Simulation summary

- F (space group C2/m): PBEsol+D3(BJ) (remark: without LO-TO splitting) highest phonon wavenumber at q = 0 (without LO–TO splitting) 956 cm-1
- CdP2 (space group Pna21), +1.2% biaxial strain in the (001) plane: PET-OMat-S (machine-learned potential) (remark: without LO-TO splitting) highest phonon wavenumber at q = 0 (without LO–TO splitting) 444 cm-1; vs expt.: unstrained CdP2 (P43212): highest zone-centre phonon = 465.7 cm⁻¹ (single crystal, infrared reflectance)
- Al2Y (space group P6/mmm): BLYP mean atomic volume 22.2 Å³/atom
- Cu2BaO2 (space group I41/amd), 9 GPa: r2SCAN orientation-averaged phonon thermal conductivity at 300 K 3.030 W/(m·K), κ_L perpendicular to c at 300 K 3.423 W/(m·K), c-axis phonon thermal conductivity κ_ph at T = 300 K 2.244 W/(m·K), lattice thermal conductivity (κ_xx + κ_yy + κ_zz)/3 at 300 K with one isotope per element 3.041 W/(m·K)
- Pb3Zn2S2Se3 (space group R3m): PBEsol mean atomic volume 23.0 Å³/atom
- FeSeS (space group Pmn21): r2SCAN (remark: without LO-TO splitting) highest phonon wavenumber at q = 0 (without LO–TO splitting) 406 cm-1
- NbHfP (space group P-62m): BEEF-vdW electronic DOS in a window of about ±0.2 eV centered on the Fermi energy 0.990 states/eV per atom
- TaPtCuZn (space group F-43m): PBEsol (remark: without LO-TO splitting) highest phonon wavenumber at q = 0 (without LO–TO splitting) 175 cm-1
- GaScZnSe3Te (space group P1): LDA calculated bandgap 1.44 eV
- SnAgPdHf (space group F-43m): HSE06 bulk modulus B 135 GPa
- CuBS2 (space group I-42d), +2.25% biaxial strain in the (100) plane: r2SCAN (remark: without LO-TO splitting) highest phonon wavenumber at q = 0 (without LO–TO splitting) 634 cm-1
- Sr4O3 (space group P-43m): PBEsol mean atomic volume 25.7 Å³/atom
- ordered CaS0.25Se0.75 (space group P4/mmm): HSE06 calculated lowest direct bandgap 3.075 eV
- InRhF6 (space group R-3): r2SCAN a-axis lattice constant 5.056 Å, c 14.16 Å, density 5.271 g/cm3, mean NN distance 1.992 Å
- Zn2Pt4La (space group I4/mmm): PET-OMat-S (machine-learned potential) C44 25.05 GPa, VRH Poisson's ratio 0.397, polycrystalline P-wave velocity 3.551 km/s, isotropic aggregate V_S 1.469 km/s, Debye temperature from elastic constants 189.6 K
- AlAsO4 (space group Cmmm): PET-OMAD-S (machine-learned potential) bulk modulus B 217 GPa; vs expt.: AlAsO4 (low-quartz type, P3121): bulk modulus = 36 GPa (single crystal, single-crystal X-ray diffraction in diamond-anvil cell)